First-principles data

Formula & Symmetry & System & measured & Theory & Remark & Result \\
\hline
orthorhombic Sb$_{2}$Te$_{3}$ & Fdd2, orthorhombic & - & Sb2Te3 (R-3m): volume 31.24 Å³/atom (diffraction) & DFT (r2SCAN) & doubtful: it relaxed to a cell whose proportions differ from the given one's by over 8% & volume 35.5 Å³ per atom \\
tetragonal La$_{2}$IrPt$_{3}$Si$_{4}$ & P$\bar{4}$m2, tetragonal & - & - & r2SCAN+SOC & - & density of states within about 0.4 eV of the Fermi level 0.449 states/eV per atom \\
HgSnS & P3m1 & (11-20) surface, 5.9 Å film & - & DFT-LDA & doubtful: it includes the strain energy of another functional's geometry & surface energy 0.32 J/m² \\
Pt4SSe4Te3 & P1 & - & - & optPBE-vdW & - & density of states within about 0.4 eV of the Fermi level 0.345 states/eV per atom \\
monoclinic CaP$_{2}$O$_{4}$H$_{4}$ & C2/c, monoclinic & Cl incorporated on the O sublattice (2-fold site), 1 out of 16 & - & r2SCAN+D3(BJ) & - & lattice constant a 15.26 Å; lattice constant b 5.809 Å; lattice constant c 6.594 Å; mean distance from the doped site to its nearest neighbour 2.479 Å; change in volume per atom 5.594 % \\
rhombohedral LiUO$_{3}$(11$\bar{2}$0) surface & R3c, rhombohedral & 10.8 Å thick & - & hybrid DFT (HSE06) & - & electron affinity 2.78 eV \\
orthorhombic CuMoO$_{4}$(110) surface & Cmcm, orthorhombic & 9.6 Å thick & - & DFT (PBEsol) & - & net magnetic moment 0.15 μB per atom \\
SrCaO4 & C2/m & - & - & HISS & - & calculated smallest direct gap 5.559 eV; hole mass (harmonic mean over directions) 1.282 m_e \\
hexagonal Cs$_{2}$AgAuTe$_{2}$(11$\bar{2}$0) surface & P$\bar{6}$m2, hexagonal & 9.5 Å thick & - & DFT (PBEsol) & - & ionization potential 4.09 eV \\
Zr2Ta2WC5 & C2/m & Si substituting for C (next to 3 Ta and 3 Zr), 1 in 15 & - & r2SCAN+D3(BJ) & - & density of states within about 0.4 eV of the Fermi level 0.258 states/eV per atom \\
monoclinic GeSi$_{13}$C$_{2}$ & Cm, monoclinic & neutral Si vacancy (site 3 of 10), 32-atom host supercell, chemical potentials taken from the elemental phases & - & SG4 & doubtful: it includes the strain energy of another functional's geometry & formation energy 1.30 eV \\
tetragonal LaPd$_{6}$Te$_{2}$ & I4mm, tetragonal & - & - & DFT (PBEsol) & - & elastic constant C33 151.2 GPa; elastic constant C44 18.46 GPa; Poisson's ratio (Hill average) 0.390; longitudinal speed of sound in a polycrystal 3.753 km/s; transverse speed of sound in a polycrystal 1.595 km/s; elastic Debye temperature 198.8 K \\
tetragonal Ca$_{4}$GeTe$_{5}$ & I4, tetragonal & - & - & r2SCANh & - & onset of strong absorption (10 per μm) 2.803 eV; reflectance at 589 nm 25.21 %; refractive index at 589 nm 3.017; extinction coefficient at 589 nm 0.000; refractive index at 193 nm 1.874; extinction coefficient at 193 nm 2.094 \\
rhombohedral Sn$_{6}$SiGe$_{3}$ & R3m, rhombohedral & - & - & PET-OMAD-S (machine-learned potential) & - & elastic constant C44 18.43 GPa; highest zone-centre vibration of the computed cell 348.7 cm⁻¹; energy of mixing from Sn3Ge2 and Sn3Si2 in the R3m structure -0.374 meV/atom; Poisson's ratio (Hill average) 0.301; Vickers hardness (empirical estimate) 3.284 GPa; longitudinal speed of sound in a polycrystal 3.759 km/s \\
Cd4S2TeSe & I-4 & - & - & DFT (r2SCAN) & - & formation energy -0.71 eV per atom \\
hexagonal Y$_{2}$TeSe & P6$_{3}$/mmc, hexagonal & - & - & OFR2 & doubtful: it includes the strain energy of another functional's geometry & formation energy -1.74 eV per atom \\
hexagonal SrZnSi(11$\bar{2}$0) surface & P6$_{3}$/mmc, hexagonal & 8.5 Å thick & - & hybrid DFT (HSE06) & - & calculated band gap 0.82 eV \\
monoclinic Ti$_{2}$GeO$_{6}$ & C2/c, monoclinic & Al incorporated on the Ge sublattice, 1 out of 4 & - & DFT-LDA & doubtful: it includes the strain energy of another functional's geometry & substitution energy -0.78 eV \\
tetragonal YNi$_{2}$Cu$_{4}$(101) surface & I4/mmm, tetragonal & 11.3 Å thick & - & hybrid DFT (HSE06) & doubtful: it includes the strain energy of another functional's geometry & surface energy 1.61 J/m² \\
trigonal Mg$_{9}$Zr$_{3}$Zn$_{2}$Cu$_{22}$ & P31m, trigonal & middle pair & - & DFT (r2SCAN) & - & lattice constant a 8.605 Å; lattice constant c 8.027 Å; shortest distance between the two Zn atoms 3.998 Å \\
hexagonal HfNbCSn(10$\bar{1}$0) surface & P6$_{3}$mc, hexagonal & 8.4 Å thick & - & r2SCAN+SOC & - & density of states within about 0.2 eV of the Fermi level 0.653 states/eV per atom \\
hexagonal BN & - & Pb incorporated on the B sublattice, 1 out of 24 & - & DFT-LDA & - & net spin moment of the cell 1 μB; largest spin moment on one atom 0.095 μB \\
HfCrP & - & (001)-oriented slab, around 8 angstroms thick, outermost hafnium swapped out for niobium & - & DFT-LDA & - & net magnetic moment 0.00 μB per atom \\
monoclinic NbTe$_{4}$ & C2/c, monoclinic & - & - & DFT (PBEsol) & - & lattice constant a 9.181 Å; lattice constant b 9.201 Å; lattice constant c 6.782 Å \\
Ca2SnSe4 & Pbam & (010) surface, 11.7 Å film & - & DFT (PBEsol) & - & ionization potential 5.15 eV \\
rhombohedral Pt$_{3}$Te$_{2}$(10$\bar{1}$0) surface & R32, rhombohedral & 7.8 Å thick & - & SCAN+rVV10 & - & density of states within about 0.2 eV of the Fermi level 0.387 states/eV per atom \\
monoclinic Sc$_{6}$SeS$_{5}$ & C2/m, monoclinic & P incorporated on the S sublattice (site 2 of 3), 1 out of 20 & - & r2SCAN+D3(BJ) & - & density of states within about 0.4 eV of the Fermi level 0.494 states/eV per atom \\
ilmenite CdSnO$_{3}$ & R$\bar{3}$, rhombohedral & Al incorporated on the Cd sublattice, 1 out of 8 & - & PET-MAD-S 1.6 (machine-learned potential) & - & substitution energy -3.18 eV \\
trigonal Hf$_{2}$TiC$_{3}$ & P$\bar{3}$m1, trigonal & B incorporated on the C sublattice (site 3 of 4), 1 out of 24 & - & DFT (PBEsol) & - & density of states within about 0.4 eV of the Fermi level 0.172 states/eV per atom \\
trigonal VTaCSe$_{2}$ & P3m1, trigonal & freestanding sheet, 1 ML & - & HSE06+D3(BJ) & - & calculated band gap 0.00 eV \\
monoclinic Sn$_{2}$Si$_{5}$C & Pm, monoclinic & - & - & PET-OMat-S (machine-learned potential) & - & formation energy 0.31 eV per atom \\
tetragonal RuIr$_{4}$(100) surface & I4/m, tetragonal & 6.0 Å thick & - & MGGAC & - & density of states within about 0.2 eV of the Fermi level 1.377 states/eV per atom \\